Calculated properties

hexagonal AgCuSe (silver copper selenide) (space group P63/mmc) by DFT-PBEsol => density 8.130 g/cm³, mean distance to the nearest neighbour 2.570 Å, lattice constant a 4.124 Å, lattice constant c 6.944 Å, mean distance from the Ag site to its 12 nearest neighbours 2.947 Å [measured: AgCuSe (tetragonal, P4/nmm): density = 7.91 g/cm³]
tetragonal Ba2ZrSnO6 (space group P4/mmm) by DFT-HSE06 => calculated band gap 3.9 eV [measured: BaZr0.5Sn0.5O3 (alloy, Pm-3m): band gap = 4.2 eV (UV-vis diffuse reflectance at room temperature)]
monoclinic C8H10N2 (space group P21/c), at 2 GPa by r2SCAN+D3(BJ) => volume 8 Å³ per atom [measured: C8H10N2 (P21/c) at ambient pressure: volume = 9.35 Å³/atom (295 K, diffraction)]
cubic ZrPdCuIn (space group F-43m) by DFT-r2SCAN => lattice constant a 6.497 Å, density 9.105 g/cm³, mean distance to the nearest neighbour 2.813 Å
ScPt5In2 (space group I4/mmm), +0.75% biaxial strain in the (001) plane by DFT-r2SCAN => strain normal to the (001) plane -0.891 %
Au2Se (space group P-3m1) by MACE-MPA-0 (machine-learned potential) => volume 21 Å³ per atom
monoclinic Ga3AlN2P2 (space group Pm) by SCAN+rVV10 => onset of strong absorption (10 per μm) 2.762 eV, reflectance at 589 nm 26.74 %, refractive index at 589 nm 3.134, extinction coefficient at 589 nm 0.149, refractive index at 193 nm 2.261, extinction coefficient at 193 nm 2.531
cubic TiRuAl2 (space group F-43m) by MACE-MPA-0 (machine-learned potential) => volume 15 Å³ per atom
SrPd3Au2 (space group P6/mmm) by PET-OMat-S (machine-learned potential) => elastic constant C44 41.47 GPa, Poisson's ratio (Hill average) 0.316, longitudinal speed of sound in a polycrystal 3.755 km/s, transverse speed of sound in a polycrystal 1.946 km/s, elastic Debye temperature 238.3 K
tetragonal KNi2S2 (space group I4/mmm) by DFT-PBEsol => volume 17 Å³ per atom [measured: volume = 18.44 Å³/atom (diffraction)]
orthorhombic C2N2O3 (space group Pnma) by r2SCAN+D3(BJ) (remark: without LO-TO splitting) => highest zone-center phonon frequency 2267 cm⁻¹
SrMnAs2 (space group I4/mmm), at 1.5 GPa by DFT-PBEsol => volume 21 Å³ per atom
tetragonal lanthanum orthovanadate (space group I41/amd), uniaxial [100] strain of -1% by DFT-r2SCAN => lattice constant c 6.566 Å, density 4.654 g/cm³, mean distance to the nearest neighbour 1.836 Å, shortest distance from O to its first shell of neighbours 1.714 Å, longest distance from O to its first shell of neighbours 1.716 Å, mean transverse strain 0.171 % [measured: unstrained LaVO4 (I41/amd): a = 7.457, c = 6.548 Å (powder)]
tetragonal HfZrPt12In2 (space group I4/mmm), under biaxial strain of +3% in the (110) plane by DFT-PBEsol => density of states within about 0.4 eV of the Fermi level 0.495 states/eV per atom, energy relative to the unstrained cell 22.56 meV/atom, mean in-plane stress, positive in tension 7.114 GPa
HfPd2Cu (space group P4/mmm) by PET-MAD-S 1.6 (machine-learned potential) => formation energy -0.6 eV per atom
tetragonal NbRu4Ge3 (space group I4/mmm) by DFT-PBEsol => density of states within about 0.2 eV of the Fermi level 0.859 states/eV per atom